DFT results

HSE06 predicts that AuAg3 (I4/mmm, tetragonal) has a V/N of 17.6 Å3/atom. HSE06 predicts that Mg2Cd2Hg2TeS5 (C2, monoclinic) (ε_[010] = -3%, uniaxial) has a lowest ω_opt(Γ) (< 0 if imaginary) of 24.07 cm⁻¹. GFN1-xTB (tight binding) predicts that TiPt2S2Se4 (P3m1, trigonal) (-1% equibiaxial strain in (0001)) (remark: doubtful: it relaxed to a cell whose proportions differ from the given one's by over 8%) has a V/N of 17.8 Å3/atom. SG4 gives β-silicon nitride a V/N of 10.4 Å3/atom. Experiment gives it a volume of 10.40 Å³/atom (295 K, diffraction). WC gives Sr2Lu2Cu2SeS5 (Cm, monoclinic) an electron effective mass m* of 0.57 m0. HISS predicts that Co2HfSi2 (I4/mmm, tetragonal) ([100]–[001] shear strain: +2.4%) (remark: without LO-TO splitting) has a highest optical phonon frequency at Γ of 542 cm⁻¹. PBEsol gives Mg5S3SeTe (Imm2) (at 0.5 GPa) (remark: without LO-TO splitting) a highest optical phonon frequency at Γ of 374 cm⁻¹. PBEsol predicts that Ca2AlSbO6 (C2/m, monoclinic) has a V/N of 11.1 Å3/atom. HISS gives L12 Pt3Sn (Pm-3m) a lowest ω_opt(Γ) (< 0 if imaginary) of 100.0 cm⁻¹. PBEsol predicts that Fe3Co4Ge2 (P-3m1) has a total magnetic moment per atom of 1.39 μB/atom. HSE06 predicts that rhombohedral lanthanum cobalt oxide has a calculated Eg (direct) of 2.658 eV. In the lab, it shows a band gap of 0.8 eV (perovskite, approximate value). r²SCAN+D3(BJ) gives Hf4N4AtBr3 (Fmm2, orthorhombic) a calculated bandgap of 2.47 eV. r²SCAN0 gives CuAgZnGeS4 (I-4) (on the lattice of CuAgZnSnS4) a calculated bandgap of 2.40 eV. HSEsol gives Ba2CrTeO6 (Fm-3m, cubic) a density of states N(E) averaged over approximately EF ± 0.2 eV of 0.035 states/eV per atom, a spin polarisation in the vicinity of the Fermi level of -38.75 % and a maximum atom-resolved spin moment of 2.879 μB. optB88-vdW gives silver antimonate (C2/m, monoclinic) a V/N of 14.5 Å3/atom. In the lab, AgSbO3 (Fd-3m) shows a volume of 13.44 Å³/atom (298 K, diffraction). PBEsol predicts that NaSrTeI (R3m) has an elastic constant C13 of 12.25 GPa, an elastic constant C33 of 24.89 GPa, an elastic constant C44 of 8.52 GPa, a Poisson's ratio (Hill) of 0.282, a longitudinal acoustic velocity (polycrystalline average) of 2.756 km/s and a speed of sound (shear waves, polycrystal) of 1.518 km/s. r²SCAN gives Ga2AlN3 (P63mc) (remark: without LO-TO splitting) a highest optical phonon frequency at Γ of 826 cm⁻¹. r²SCAN+rVV10 predicts that ScHfSb (P4/nmm, tetragonal) has a density of states N(E) averaged over approximately EF ± 0.2 eV of 0.762 states/eV per atom. MACE-MPA-0 (machine-learned potential) predicts that ordered Hg0.25Zn0.75S (Cm, monoclinic) (0.5 GPa) (remark: without LO-TO splitting) has a highest optical phonon frequency at Γ of 308 cm⁻¹. LDA (VWN) predicts that SrCaPt2Ga2 (P-3m1, trigonal) (lattice parameters set to SrYPt2Ga2 values) has a calculated bandgap of 0.00 eV. PBEsol gives RuRhP (F-43m, cubic) a density of states N(E) averaged over approximately EF ± 0.2 eV of 0.968 states/eV per atom, an average electron speed at the Fermi level of 4.715 10⁵ m/s, a Voigt–Reuss–Hill shear modulus of 78.77 GPa, a VRH-averaged elastic modulus E of 214.8 GPa, an elastic constant C11 of 498.0 GPa and an elastic constant C12 of 145.0 GPa. M06 predicts that Sb2Se2Te (R-3m, rhombohedral) ([11-20]–[0001] shear strain: +4.5%) (remark: doubtful: the step to a band edge, which was taken from another method's bands, may not hold here) has a calculated bandgap of 1.44 eV. PBEsol predicts that Sc2Au2ZnCu (I4/mmm, tetragonal) has a lowest ω_opt(Γ) (< 0 if imaginary) of 40.49 cm⁻¹. r²SCAN predicts that MgAs4O8 (P-1, triclinic) has a formation energy per atom of -1.34 eV atom⁻¹. PBEsol gives Sc3PdGa3Ge2 (P-62m, hexagonal) a lowest ω_opt(Γ) (< 0 if imaginary) of 95.51 cm⁻¹, a phonon contribution to the basal-plane electrical resistivity at 300 K of 45.78 uOhm cm, a c-axis resistivity due to electron-phonon scattering at 300 K of 69.73 uOhm cm, an electron-phonon interaction constant lambda of 0.437 and an electron mean free path at 300 K of 4.710 nm. PBEsol predicts that ZnInAl3 (Cm, monoclinic) has a density of states N(E) averaged over approximately EF ± 0.2 eV of 0.424 states/eV per atom, a Voigt–Reuss–Hill shear modulus of 16.16 GPa, a VRH-averaged elastic modulus E of 44.65 GPa, a Poisson's ratio (Hill) of 0.381, a longitudinal acoustic velocity (polycrystalline average) of 4.306 km/s and a speed of sound (shear waves, polycrystal) of 1.885 km/s. PBEsol gives ordered HgS0.8Te0.2 (R3m, rhombohedral) an elastic constant C44 of 11.72 GPa, a Poisson's ratio (Hill) of 0.379, a longitudinal acoustic velocity (polycrystalline average) of 3.086 km/s, a speed of sound (shear waves, polycrystal) of 1.362 km/s and a Debye temperature from elastic constants of 152.5 K. r²SCAN+D3(BJ)-ATM predicts that HfMoTi2N4 (Pmmm, orthorhombic) (lattice parameters set to HfZrTi2N4 values) has a density of states N(E) averaged over approximately EF ± 0.2 eV of 0.444 states/eV per atom. MACE-MPA-0 (machine-learned potential) predicts that NiPt5Cu4Ga2 (C2/m) (at 4 GPa) has a V/N of 13.5 Å3/atom. r²SCANh gives phosphorus mononitride (P1, triclinic) a calculated bandgap of 2.64 eV. HSE06 gives ordered In0.25Ga0.75Sb (Amm2, orthorhombic) a calculated Eg (direct) of 0.365 eV. In experiments on In0.25Ga0.75Sb (alloy, F-43m), the band gap is 0.5 eV (polycrystal, 300 K, electrical and optical). HSE06 gives MnPd3 (R-3m, rhombohedral) a density of states N(E) averaged over approximately EF ± 0.4 eV of 0.523 states/eV per atom, a spin polarisation in the vicinity of the Fermi level of -46.75 % and a maximum atom-resolved spin moment of 4.470 μB. Experiment gives MnPd3 (I4/mmm) an ordered moment of 4 μB (for Mn, give or take 0.2, by neutron diffraction, on a polycrystal).